Compound, Symmetry, Case, experimental value, Method, Remark, Result
4Hb-TaS2, -, ε_biax = +0.5% in the (0001) plane, "unstrained TaS2 (2H, P63/mmc): highest zone-centre phonon 400 cm⁻¹ (Raman spectroscopy)", r2SCAN+D3(BJ), without LO-TO splitting, highest-frequency Γ mode without LO–TO splitting 399 cm⁻¹
RbYTe2, "R3m, no. 160", -, -, HSE, -, calculated smallest direct gap 2.774 eV
ordered Ba0.75Sr0.25InN, "I4mm, no. 107", -, -, PET-OMAD-S (machine-learned potential), -, B0 53 GPa
AgInSn, P2/m, -, -, PET-MAD-S 1.6 (machine-learned potential), -, lowest optical-branch frequency at the BZ center (negative for an imaginary mode) 26.24 cm⁻¹
BiTaO4, P-1, -, "a = 5.588 Å (neutron powder diffraction, on the paper's own axes); BiTaO4 (phase not stated): density 9.149 g/cm³ (from XRD lattice parameters)", r²SCAN, -, a 5.591 Å; b 7.696 Å; c 7.799 Å; crystallographic density Dx 9.229 g/cm³; nearest-neighbor distance averaged over all atoms 1.998 Å; average bond length from Bi to its 7 closest atoms 2.473 Å
Hf2ZrSiO8, "I-42m, no. 121", with the lattice vectors of Hf2ZrGeO8, -, HISS, -, calculated bandgap 6.7 eV
half-Heusler TiIrSb, F-43m, -, optical gap 2.4 eV (diffuse reflectance), DD-RSH-CAM, -, calculated bandgap 1.6 eV
K2PCl5, "I4mm, no. 107", -, -, GGA-PBEsol, -, E_f -1.3 eV per atom
ordered Mg0.25Hg0.25Zn0.5S, "P3m1, no. 156", -, -, GGA-PBEsol, doubtful, ε(0) 10
Ti3Mo3IrCu, "R3, no. 146", -, -, HSE12, -, volume per atom 15 A^3/atom
ordered Sn0.5Ge0.5S0.75Te0.25, "Pm, no. 6", -, -, r2SCAN+rVV10, -, average bond length from S to its 3 closest atoms 2.542 Å
K3Zn2F7, "I4/mmm, no. 139", -, -, GGA-PBEsol, without LO-TO splitting, highest-frequency Γ mode without LO–TO splitting 426 cm⁻¹